DFT results

When V2Nb2TaN5 (space group R3m) (P = 6 GPa) is calculated with GGA-PBE, the volume is 9.8 Å^3/atom.
When RbGaCuAs2 (space group P-4m2) (at 2 GPa) is calculated with PET-MAD-S 1.6 (machine-learned potential), the volume is 25.1 Å^3/atom.
We ran MACE-MPA-0 (machine-learned potential) on GaBiLi2O4 (space group P-3m1) and found that its volume is 14.2 Å^3/atom.
We ran PET-OMAD-S (machine-learned potential) on Zn3CdS2Te2 (space group Cmm2) (ε_[001] = +0.5%, uniaxial) and found that its volume is 24.8 Å^3/atom.
When ZrSi3Ge4 (space group Pmm2) is calculated with GGA-PBEsol, the volume is 23.0 Å^3/atom.
We ran GGA-PBE on CdHg2STe2 (space group Imm2) and found that its volume is 33.2 Å^3/atom.
We ran rigid-ion Morse (force field) on TiZrMn2O6 (space group R3) (+2.4% (0001) biaxial strain) (remark: not the ground state) and found that its volume is 12.1 Å^3/atom.
We ran PET-OMat-S (machine-learned potential) on InSr2SbN4 (space group C2/m) (+0.75% (001) biaxial strain) and found that its volume is 15.0 Å^3/atom.
We ran PW91 on rock-salt YSb (space group Fm-3m) (at 4.5 GPa) and found that its volume is 28.0 Å^3/atom. Experiment gives YSb (Fm-3m) at ambient pressure a volume of 29.28 Å³/atom (diffraction).
When Pt3IrGe4 (space group Pm) is calculated with PET-OMat-S (machine-learned potential), the volume is 16.6 Å^3/atom.
When SnZrHf2O8 (space group Pm) is calculated with SevenNet-l3i5 (machine-learned potential), the volume is 12.0 Å^3/atom.
When SnTiPb2O6 (space group I4mm) is calculated with GGA-PBEsol, the volume is 12.9 Å^3/atom.
We ran PET-OMat-S (machine-learned potential) on BiSn2Ni3Cu (space group Cm) and found that its volume is 17.5 Å^3/atom.
When W3MoS6Se2 (space group Imm2) (-2% biaxial strain in the (010) plane) is calculated with PET-MAD-S 1.6+D3(BJ) (machine-learned potential), the volume is 18.0 Å^3/atom.
When C3Si (space group P3m1) is calculated with GFN1-xTB (tight binding), the volume is 8.3 Å^3/atom.
We ran GGA-PBE on TiHfC2 (space group Pmmn) and found that its volume is 11.5 Å^3/atom.
When GeS (space group R3m) (+1.5% biaxial strain in the (0001) plane) is calculated with PET-OMat-S (machine-learned potential), the volume is 21.3 Å^3/atom. In the lab, unstrained GeS (Pnma) shows a volume of 20.48 Å³/atom (diffraction).
We ran PET-OMAD-S (machine-learned potential) on In5Al3P7As (space group Cm) (+1.5% biaxial strain in the (001) plane) and found that its volume is 24.0 Å^3/atom.
When hafnium titanate (space group P-421m) (-2.4% (110) biaxial strain) is calculated with GGA-PBE, the volume is 11.3 Å^3/atom.
We ran LDA on MoW2Zr (space group P2/m) (P = 10 GPa) and found that its volume is 15.7 Å^3/atom.
We ran GGA-PBE on InSc5N6 (space group Cmmm) and found that its volume is 11.8 Å^3/atom.
When Cd2AsCl (space group R3m) (+1.2% (0001) biaxial strain) is calculated with GGA-PBEsol, the volume is 29.1 Å^3/atom.
We ran GGA-PBE on zinc-blende cadmium telluride (space group F-43m) and found that its volume is 36.4 Å^3/atom. When it is measured, the volume is 34.01 Å³/atom (diffraction).
We ran GGA-PBEsol on PbSiC2 (space group R3m) and found that its volume is 14.0 Å^3/atom.